DFT results

GFN1-xTB (tight binding) gives 4H-Ge in P63/mmc (+1% biaxial strain in the (0001) plane) a volume of 25 Å³ per atom. When unstrained Ge (Fd-3m) is measured, the volume is 22.63 Å³/atom (298 K, diffraction).